First-principles data

Crystal  Space group  System  Method  Remark  Calculated band gap [eV]  lab value
cubic spinel CuRh2O4  -  +1% biaxial strain in the (001) plane, other dimensions held  revPBE  -  0.00  -
HfTa2  Fd-3m  on the lattice of HfV2  WC  -  0.00  -
CsLiSnN2  P-4m2  -0.5% biaxial strain in the (001) plane  PBE0@PBE  -  2.29  -
W3MoSe8  Pmm2  -3% uniaxial strain along [010]  HSE06@PBE  -  1.06  -
TaVMoO8  Cm  -  HSE  -  2.31  -
CaZnSSe  P3m1  -  GGA-PBE  -  1.88  -
Pb2HfSnO6  I4/m  -  HSE06@PBE  -  3.45  -
β-Si3N4  -  -  HSE06@PBE  -  5.79  Si3N4 (amorphous): band gap 5.0 eV (stoichiometric)
CuInO2  P4mm  at 16 GPa  GGA-PBEsol  -  0.00  -
rhombohedral KNbO3  R3m  -0.5% uniaxial strain along [11-20]  GW (G0W0 from PBE)  -  3.71  -
Pb2SnSe3  P-3m1  -  GGA-PBE  doubtful: the gap is so narrow that the bands may be crossed or inverted  0.11  Pb2SnSe3 (alloy, Fm-3m): band gap 0.1 eV (film, doped, 2 K, infrared Landau-level magneto-spectroscopy)
Cd2PI  P3m1  -1.6% biaxial strain in the (0001) plane  HSE  -  0.67  -
Cd2PbGeAs4  I-4  -  DFT-LDA  -  0.00  -
ordered RbCl0.5Br0.5  P4/mmm  +3% biaxial strain in the (001) plane  GW (G0W0 from PBE)  -  6.36  -
ordered Ba0.5Sr0.5HfO3  P4/mmm  -  DFT-LDA  -  3.54  -
LaYS3  P3m1  -  GW (G0W0 from PBE)  -  3.08  LaYS3 (P21/m): band gap 2.0 eV (at an unstated temperature)
ordered MgSn0.5Ge0.5N2  Pc  +2% uniaxial strain along [001]  PBE+D3  -  1.83  -
Mn2CoAgSb2  R3m  -  vdW-DF-C09  -  0.00  -
ordered PtS0.75Se1.25  P3m1  -1.2% biaxial strain in the (0001) plane  rev-vdW-DF2  -  0.00  -
LiOH  R3m  -4.5% uniaxial strain along [0001], other dimensions held  GGA-PBE  -  4.75  -
ordered KCl0.5I0.5  P4/mmm  on the lattice of Tl2ClI  HSE06@PBE  -  5.21  -
ordered TaTe0.25Se1.75  P3m1  -  PBE+D3(BJ)  -  0.00  -
GaAl2N3  Cmcm  -  GGA-PBE  -  2.34  GaAl2N3 (alloy, P63mc): band gap 4.87 eV (film, optical transmittance and reflectance)
cubic BaTiO3  Pm-3m  +2% uniaxial strain along [001], other dimensions held  GW (G0W0 from PBE)  -  2.93  unstrained BaTiO3 (Pm-3m): band gap 3.41 eV (thermal gap from high-temperature equilibrium conductivity (above 600 C), conductivity minimum vs PO2)